DFT results

- C1b MnPtSb: SCAN net magnetic moment μ 1.40 μ_B/atom [observed: saturation moment per atom 1.32 μB (ground state)]
- NiAs-type TiSe: PBE cell volume per atom 17.2 Å^3/atom [observed: volume 17.06 Å³/atom (diffraction)]
- potassium sulfide K₂S₃ [Cmc2₁, No. 36]: WC theoretical lowest direct band-gap energy E_dir 1.262 eV
- Ge₃Sb₄ [P31c, No. 159]: SevenNet-l3i5 (machine-learned potential) K_0 22 GPa
- tungsten molybdenum sulfide WMo₃S₈ [Imm2, No. 44]: optB88-vdW enthalpy of formation -1.09 eV per atom
- rutile TiO₂: HSE06 theoretical bandgap energy 3.33 eV [observed: band gap 3.02 eV (rutile)]
- zinc blende InP [F-43m, No. 216]: PBE+D3(BJ) electron band mass 0.04 m_e [observed: electron mass 0.08 m_e (300 K)]
- rhombohedral BiFeO₃, P = 8 GPa: r²SCAN (remark: doubtful) distance from bismuth to the furthest atom in its first coordination sphere 2.413 angstrom